Simulation summary

- Co3PdSi4 [No. 146], +0.5% axial strain in the [0001] direction: DFT (r2SCAN) calculated band gap 0.0 eV
- BeBrCl [No. 55], -1% axial strain in the [001] direction: r2SCAN+rVV10 calculated band gap 6.1 eV
- Al2NP [No. 156], under 6 GPa: DFT (r2SCAN) calculated band gap 0.0 eV
- ordered CdS0.5Se0.5 [No. 8]: HSE06@PBE calculated band gap 1.6 eV
- alpha-Ge3N4, (0001)-plane biaxial strain: +1%, cell clamped out of plane: WC calculated band gap 2.2 eV
- K2ZrO3 [No. 62], shear strain of +6.75% between the [001] and [010] directions: DFT-PBEsol calculated band gap 3.8 eV
- alpha-cristobalite GeO2 [No. 92], -0.5% axial strain in the [110] direction: DFT-PBEsol calculated band gap 3.4 eV; vs experiment: unstrained GeO2 (rutile, P42/mnm): band gap = 4.68 eV (10 K, optical absorption)
- rutile VO2 [P42/mnm], +1% uniaxial strain along [001]: DFT-PBEsol calculated band gap 0.0 eV; vs experiment: unstrained VO2 (monoclinic M1, P21/c): band gap = 0.7 eV (approximate, insulating phase below 68 C)
- ordered Hf0.5Ti0.5Si0.5Ge0.5O4 [No. 119]: DFT-PBE calculated band gap 3.0 eV
- zinc-blende GaP [No. 216], -2% axial strain in the [110] direction: DFT-PBEsol calculated band gap 1.3 eV; vs experiment: unstrained GaP (F-43m): band gap = 2.2 eV (surface-barrier photoresponse)
- ordered GaAl0.5In0.5O3 [No. 146]: HSE06@PBE calculated band gap 4.3 eV
- LaI3 [No. 176]: DFT-PBEsol calculated band gap 2.3 eV; vs experiment: LaI3 (Cmcm): band gap = 3.3 eV
- ordered Cd0.25Mg0.75Te [No. 8]: PBE0@PBE calculated band gap 3.3 eV; vs experiment: Cd0.25Mg0.75Te (alloy, F-43m): band gap = 2.8 eV (film)
- Co4TiGe [No. 187]: LAK calculated band gap 0.0 eV
- InTe, freestanding sheet: PW91 calculated band gap 1.7 eV
- GeSi2O6 [C222], +1% uniaxial strain along [100]: GLLB-SC calculated band gap 8.2 eV